DFT results

[PBE] TiSiO₄ (titanium orthosilicate) (space group C2, monoclinic): a = 5.620 Å, cell length b = 9.735 Å, unit-cell edge length c = 9.128 Å, lattice angle β of the conventional cell = 90.00 degrees
[PBE] rock-salt ScP (space group Fm-3m): near-Fermi-level density of states (DOS, window half-width ≈ 0.2 eV) = 0.127 states/eV per atom
[PBE] Hg₂SSe (space group P3m1, trigonal), V(Se)⁰, relative to the pure elements, supercell of 36 atoms: defect formation enthalpy ΔHf = 1.85 eV
[PBE+D3(BJ)] HfSe₈Zr₃ (space group P3̄m1, trigonal), isolated sheet, 1L nanosheet: cleaving energy = 0.46 J/m^2
[PBEsol] Ge₃Si (space group P1, triclinic), Al(Ge) (site 1 of 9), substitution level 1/27: substitution energy E_sub = 0.45 eV
[PBEsol] rock-salt InN (space group Fm-3m): a = 4.648 Å, density ρ = 8.522 g/cm3, mean nearest-neighbour (NN) spacing = 2.324 Å, shortest interatomic distance = 2.324 Å; vs expt.: InN (hexagonal, P63mc): density = 6.88 g/cm³ (298 K)
[revPBE] zinc-blende gallium antimonide, (110) face, 6.6 Å thick film (remark: doubtful: it includes the strain energy of another functional's geometry): surface energy σ = 0.39 J/m^2
[PBE] inverse perovskite Ba₃OPb (space group Pm3̄m, cubic): a = 5.553 Å, density ρ = 6.160 g/cm3, mean nearest-neighbour (NN) spacing = 3.006 Å, Ba–neighbour distance averaged over the 2 closest atoms = 2.776 Å; vs expt.: a = 5.459 Å (diffraction)
[PBE] pyrite copper disulfide: a = 5.821 Å, density ρ = 4.298 g/cm3, mean nearest-neighbour (NN) spacing = 2.178 Å, shortest interatomic distance = 2.032 Å; vs expt.: a = 5.79 Å (pyrite, synthesized under high pressure), density = 4.24 g/cm³ (pyrite type)
[PBEsol] sulvanite-type copper vanadium selenide, Co(Cu), substitution level 1/12: M_tot per cell = 2 Bohr magnetons, maximum local spin moment = 1.481 Bohr magnetons
[PBE+U] SeTe₃Zn₄ (space group P4̄3m, cubic): bulk modulus = 45 GPa
[PBEsol] GeN₂OSi (space group P2₁, monoclinic), (001) face, 4.8 Å thick film: theoretical bandgap energy = 2.50 eV
[LDA] IrSi₄Ti₃ (space group Pm, monoclinic), Si(Ir)⁰, relative to the pure elements, supercell of 32 atoms (remark: doubtful: it includes the strain energy of another functional's geometry): defect formation enthalpy ΔHf = 2.19 eV
[PBEsol] CdSnO3 (space group C2/m), (001) surface, 21.1 Å film: mean nearest-neighbour (NN) spacing = 2.060 Å, z_max − z_min of the slab's atomic positions = 20.02 Å, shortest interatomic distance = 2.003 Å
[LDA] PtSTe (space group P3m1, trigonal), (112̄0) face, 5.8 Å thick film: WF = 5.37 eV
[PBE+D3(BJ)] BiSbI6 (space group P312), sheet, 3 layers: ionisation energy = 6.06 eV